Simulation summary

Formula  Symmetry  Case  observed  Theory  Remark  Result
orthorhombic VPdCuP2  Pmm2, No. 25  -  -  r²SCAN+rVV10  the magnetic order is undecided  maximum on-site magnetic moment 0.71 μ_B; μ_0M_s 0.00 T; magnitude of the spin polarization at the Fermi level 0.00 %; energy change from FM to the most stable non-FM ordering -3 meV per magnetic atom
monoclinic LuYMgSnO6  P21, No. 4  -  -  DD-r²SCANH with spin-orbit coupling  -  minimum direct energy gap less the fundamental gap with the dielectric-dependent hybrid DD-r²SCANH 0.00 eV
triclinic PtWCl6  P-1, No. 2  -  -  r²SCAN+rVV10  -  E_form -0.9 eV/atom
Ga2Ge2O6(C2O6)  C2/c  -  -  r²SCAN+rVV10  -  magnetic moment 0.0 μ_B/atom
CaPb(AsO4)2  I-4m2  -  -  DFT-r2SCAN  -  cell volume per atom 13 Å3/atom
MoMnC  Pna21  double counting: fixed, bands: pbesol, kelvin: 600  -  PBEsol+DMFT at 600 K with a fixed double counting, paramagnetic  -  band gap of the paramagnetic state from DMFT 0.0 eV; largest dynamically screened local magnetic moment along a single axis in the paramagnetic phase (DMFT) 2.05 μ_B; largest DMFT instantaneous local moment m_inst along the spin quantisation axis 2.73 μ_B
triclinic W6Mn23  P1, No. 1  -  -  DFT-r2SCAN  the magnetic order is undecided  magnetic moment 0.3 μ_B/atom
monoclinic Sr2ZnSiS5  P21, No. 4  -  -  DFT-r2SCAN  -  crystal density 3.36 g/cm3; ΔE vs. competing phases 109 meV per atom; cohesive energy E_c 4.25 eV/atom
Ru3Au5  P4/mmm  -  -  DFT-r2SCAN  the magnetic order is undecided  magnetic moment 0.2 μ_B/atom
cubic Fe11Co2Rh3  Pm-3m, No. 221  -  -  DFT-r2SCAN  -  maximum on-site magnetic moment 3.10 μ_B; μ_0M_s 2.24 T; magnitude of the spin polarization at the Fermi level 44 %; energy change from FM to the most stable non-FM ordering 131 meV per magnetic atom
trigonal Ca2YP  P3m1, No. 156  -  -  DFT-r2SCAN  -  crystal density 2.45 g/cm3; ΔE vs. competing phases 63 meV per atom; cohesive energy E_c 3.79 eV/atom; total DOS at the Fermi energy 0.42 per eV per atom
orthorhombic Co2TiIn  Pmma, No. 51  -  -  DFT-r2SCAN  -  crystal density 7.57 g/cm3; ΔE vs. competing phases 162 meV per atom; cohesive energy E_c 4.24 eV/atom; total DOS at the Fermi energy 0.72 per eV per atom
tetragonal In2C  I4/mmm, No. 139  -  -  DFT-r2SCAN  -  crystal density 5.50 g/cm3; ΔE vs. competing phases 682 meV per atom; cohesive energy E_c 3.45 eV/atom; total DOS at the Fermi energy 0.28 per eV per atom
monoclinic BaCu4O5  C2/m, No. 12  -  -  DFT-r2SCAN  -  crystal density 5.82 g/cm3; ΔE vs. competing phases 84 meV per atom; cohesive energy E_c 4.31 eV/atom
Zn3InGaN4  R3m  -  -  DFT-r2SCAN  -  cell volume per atom 13 Å3/atom
tetragonal MnCoAl  P42/mnm, No. 136  -  -  DFT-r2SCAN  -  maximum on-site magnetic moment 3.51 μ_B; μ_0M_s 0.00 T; magnitude of the spin polarization at the Fermi level 0.00 %; energy change from FM to the most stable non-FM ordering -77 meV per magnetic atom
Th2GaSi3  Imm2  -  -  DFT-r2SCAN  -  G 43.1 GPa; E 114 GPa
cubic tin monosulfide  P213, No. 198  -  SnS (Pnma): shear modulus = 23.1 GPa (at room temperature, from the speeds of sound, on a sintered polycrystal), Young's modulus = 39.6 GPa (ultrasonic pulse echo)  r²SCAN+rVV10  -  G 8 GPa; E 22 GPa
monoclinic SrCa4Si2  C2/c, No. 15  -  -  DFT-r2SCAN  -  cell volume per atom 32 Å3/atom
Mg2Fe2O5  P-3m1  -  -  DFT-r2SCAN  -  calculated E_gap 1.4 eV
hexagonal bismuth orthoborate  P6322, No. 182  -  -  r²SCAN+rVV10  -  E_form -2.0 eV/atom
rhombohedral Fe2GaMoO6  R3, No. 146  -  -  r²SCAN+U  -  crystal density 5.89 g/cm3
triclinic Ca2Bi2(PO4)3Cl  P1, No. 1  -  -  r²SCAN+rVV10  -  cell volume per atom 14 Å3/atom
triclinic NiAuO2(NO3)  P-1, No. 2  -  -  r²SCAN+rVV10  -  E_form -0.4 eV/atom